{"compound": "Mo2N", "space_group": "I41/amd", "method": "r²SCAN", "formation energy per atom [eV atom⁻¹]": -0.32, "expt.": "formation enthalpy = -0.283 eV per atom (at 298 K, by combustion calorimetry)"}
{"compound": "dinickel silicide", "space_group": "Pnma", "method": "optB88-vdW//rev-vdW-DF2", "formation energy per atom [eV atom⁻¹]": -0.46, "expt.": "formation enthalpy = -132 kJ/mol (anti-PbCl2 type, low-temperature form, 298 K)"}
{"compound": "beta-titanium trichloride", "space_group": "P6₃/mcm", "method": "RPBE//rev-vdW-DF2", "remark": "not checked against measurements; has imaginary modes; open d shells are described poorly without a U", "formation energy per atom [eV atom⁻¹]": -1.54, "expt.": "TiCl3 (phase not stated): formation enthalpy = -721.7 kJ/mol, or -1.87 eV/atom (298.15 K)"}
{"compound": "zirconium tetraiodide", "space_group": "C2/c", "method": "r2SCAN+rVV10//rev-vdW-DF2", "remark": "not checked against measurements; has imaginary modes", "formation energy per atom (from solid Zr and I₂ gas) [eV atom⁻¹]": -1.39}
{"compound": "monoclinic Nb6C5", "space_group": "C2/m", "method": "RPBE//rev-vdW-DF2", "remark": "not checked against measurements", "formation energy per atom [eV atom⁻¹]": -0.60}
{"compound": "Ta₄N₅", "space_group": "I4/m", "method": "r2SCAN+rVV10//rev-vdW-DF2", "remark": "not checked against measurements", "formation energy per atom [eV atom⁻¹]": -1.33}
{"compound": "cupric oxide", "space_group": "P4₂/mmc", "method": "rev-vdW-DF2", "remark": "not checked against measurements; open d shells are described poorly without a U", "formation energy per atom [eV atom⁻¹]": -0.68, "expt.": "CuO (monoclinic, C2/c): formation enthalpy = -157.3 kJ/mol, or -0.8152 eV/atom"}
{"compound": "tricobalt carbide", "space_group": "Pnma", "method": "r2SCAN+rVV10//rev-vdW-DF2", "remark": "not checked against measurements", "formation energy per atom [eV atom⁻¹]": 0.19, "expt.": "formation enthalpy = 3.95 kcal/mol (298 K)"}
{"compound": "Pt₃I₈", "space_group": "P4₁2₁2", "method": "rev-vdW-DF2", "remark": "not checked against measurements", "formation energy per atom (from solid Pt and I₂ gas) [eV atom⁻¹]": -0.41}
{"compound": "Ti₅P₃", "space_group": "Pnma", "method": "rev-vdW-DF2", "remark": "not checked against measurements", "formation energy per atom (from solid Ti and black phosphorus) [eV atom⁻¹]": -1.17}
{"compound": "tantalum monoboride", "space_group": "Cmcm", "method": "optB88-vdW//rev-vdW-DF2", "remark": "not checked against measurements", "formation energy per atom [eV atom⁻¹]": -0.76}
{"compound": "ditantalum nitride", "space_group": "P3̄1m", "method": "RPBE//rev-vdW-DF2", "remark": "not checked against measurements", "formation energy per atom [eV atom⁻¹]": -0.79, "expt.": "formation enthalpy = -270.7 kJ/mol, or -0.9352 eV/atom (298.15 K, combustion bomb calorimetry)"}
{"compound": "Cu3Au-type TiZn₃", "method": "optB88-vdW//rev-vdW-DF2", "remark": "not checked against measurements", "formation energy per atom [eV atom⁻¹]": -0.20}
{"compound": "zinc-blende CuCl", "space_group": "F-43m", "method": "r2SCAN+rVV10//rev-vdW-DF2", "remark": "not checked against measurements; has imaginary modes", "formation energy per atom [eV atom⁻¹]": -0.58, "expt.": "formation enthalpy = -137 kJ/mol (298 K)"}
{"compound": "platinum triiodide", "space_group": "C2/c", "method": "RPBE//rev-vdW-DF2", "remark": "not checked against measurements", "formation energy per atom (from solid Pt and I₂ gas) [eV atom⁻¹]": -0.12}
{"compound": "zirconium tetrabromide", "space_group": "P2/c", "method": "rev-vdW-DF2", "remark": "not checked against measurements; has imaginary modes", "formation energy per atom (from solid Zr and Br₂ gas) [eV atom⁻¹]": -1.66}
{"compound": "molybdenum trifluoride", "space_group": "R3̄c", "method": "RPBE//rev-vdW-DF2", "remark": "not checked against measurements; has imaginary modes; open d shells are described poorly without a U", "formation energy per atom [eV atom⁻¹]": -2.15}
{"compound": "ruthenium dioxide", "space_group": "P4₂/mnm", "method": "r²SCAN", "remark": "run without spin, though r2SCAN would give the crystal moments", "formation energy per atom [eV atom⁻¹]": -1.17, "expt.": "formation enthalpy = -72.8 kcal/mol, or -1.05 eV/atom (298 K)"}
{"compound": "B20 PdAl", "method": "optB88-vdW//rev-vdW-DF2", "remark": "counts from a falsely ferromagnetic state of an element", "formation energy per atom [eV atom⁻¹]": -0.90, "expt.": "PdAl (phase not stated): formation enthalpy = -39 kcal/mol (298 K)"}
{"compound": "Co₂Zn₁₁", "space_group": "I4̄3m", "method": "RPBE//rev-vdW-DF2", "remark": "not checked against measurements", "formation energy per atom [eV atom⁻¹]": -0.07}
{"compound": "HfGa2-type TiAl₂", "method": "rev-vdW-DF2", "formation energy per atom [eV atom⁻¹]": -0.44}
{"compound": "Pd₂B", "space_group": "Pnnm", "method": "r2SCAN+rVV10//rev-vdW-DF2", "remark": "not checked against measurements; counts from a falsely ferromagnetic state of an element", "formation energy per atom [eV atom⁻¹]": -0.27}
{"compound": "Ni₅P₂", "space_group": "P6₃cm", "method": "rev-vdW-DF2", "remark": "not checked against measurements; has imaginary modes", "formation energy per atom (from solid Ni and black phosphorus) [eV atom⁻¹]": -0.46}